Computed values

Within r²SCAN, a substitutional In impurity at the Ni site (In_Ni) (6-fold site) in La2 Ni2 O5 (space group C2/c) (1/8 substitution) is found to have a lattice parameter along the a axis of 7.902 Å, a lattice parameter b of 7.843 Å, a unit cell dimension c of 7.569 Å, an avg. dopant–NN distance (6 neighbors) of 2.130 Å and a change in average atomic volume of 3.048 %. A neutral Pt monovacancy (V_Pt) in Cr2 N1 Pt1 W1 (space group P4/mmm) (40-atom supercell) was studied in r²SCAN, where its near-Fermi-level density of states (DOS, window half-width ≈ 0.4 eV) equals 0.596 states/eV per atom, its total magnetic moment per cell equals 0.007 μ_B and its maximum spin magnetic moment on a single atom equals 2.708 μ_B. In substituting for Mg (site 1 of 3) in SrMg6Ga2 (space group P4/mmm) (1 in 24) was studied in PBEsol+D3(BJ) (remark: doubtful: it includes the strain energy of another functional's geometry), where its substitution energy equals -0.5 eV. Ag1 Cu1 In2 Se4 (space group I-42m) was studied in r²SCAN, where its lattice parameter along the a axis equals 5.947 Å, its unit cell dimension c equals 11.86 Å, its mass density equals 5.678 g/cm3, its average nearest-neighbour interatomic distance equals 2.494 Å and its shortest nearest-neighbor distance equals 2.412 Å. The (010) surface of CsInBr3 (space group P-1) (15.0 Å film) was studied in LDA (remark: doubtful: it includes the strain energy of another functional's geometry), where its γ_surf equals 0.1 J m⁻². Within vdW-DF, a neutral Si-on-Ru antisite defect (Si_Ru) in Mo1 Ru2 Si3 Zr3 (space group Cm) (vs. pure elements, 27 atoms/cell) (remark: doubtful: it includes the strain energy of another functional's geometry) is found to have a formation energy of 1.9 eV. Be1 Cd1 S4 Zn2 (space group Cm) was studied in r²SCAN+D4, where its formation energy equals -1.0 eV/atom. Within r²SCAN, Co1 F6 Li2 Mg1 (space group R3) is found to have a lattice parameter along the a axis of 5.049 Å and a unit cell dimension c of 13.70 Å. The (100) surface of MgLa2Y (space group I-4m2) (9.9 Å film) was studied in r²SCAN+rVV10, where its near-Fermi-level density of states (DOS, window half-width ≈ 0.2 eV) equals 1.474 states/eV per atom. Within r²SCAN+rVV10, Cu1 S8 W2 Zn1 (space group C2) is found to have a cell volume per atom of 21 A^3/atom. the Ca1 Cu1 Ga1 Pd1 (11-20) surface (space group R3m) (slab thickness = 17.1 Å) was studied in rMS-RPBEl, where its near-Fermi-level density of states (DOS, window half-width ≈ 0.2 eV) equals 0.469 states/eV per atom. Within r²SCAN, Al4 Eu1 Rh1 Si2 (space group P4/mmm) is found to have a total magnetic moment per atom of 0.9 μB/atom. Experimentally, it has a saturation moment per atom of 0.875 μB (tetragonal ordered KCu4S3-type, single crystal, 1.8 K, isothermal magnetization). Within r²SCAN, a substitutional Zn impurity at the Pt site (Zn_Pt) (site 2 of 3) in tetragonal Pt3Al (space group P4/mbm) (1/24 substitution) is found to have a near-Fermi-level density of states (DOS, window half-width ≈ 0.4 eV) of 0.434 states/eV per atom. Within HSE, a substitutional Ni impurity at the Mo site (Ni_Mo) in Mo2GaC MAX phase (space group P63/mmc) (1/16 substitution) is found to have a near-Fermi-level density of states (DOS, window half-width ≈ 0.4 eV) of 0.384 states/eV per atom. PbSn3Te2Se2 (space group Cmmm) was studied in GGA-PBEsol (remark: doubtful: the cell and its end members may not have kept one structure), where its excess enthalpy over a mechanical mixture of Cmmm PbSn3Te4 and Cmmm PbSn3Se4 equals 40.12 meV per atom. The (10-10) surface of RhPdO2 (space group R-3m) (4.4 Å film) was studied in HSE (remark: doubtful: it includes the strain energy of another functional's geometry), where its γ_surf equals 1.7 J m⁻².